Calculated properties

| Compound | Space group | Functional | Remark | net spin moment [μ_B/atom] | measured |
|---|---|---|---|---|---|
| F₄MnNa | P2₁/c | r2SCAN | the magnetic order is undecided | 0.67 | - |
| pyrochlore lutetium titanate | - | r2SCANh | - | 0.00 | - |
| tetragonal FeGaMn₂ | - | r2SCAN | - | 0.24 | FeGaMn2 (tetragonal Heusler (D0_22-type), I4/mmm): saturation moment per atom 0.1775 μB (5 K, magnetometry) |
| barium metatantalate | C2/m | PBE | - | 0.00 | - |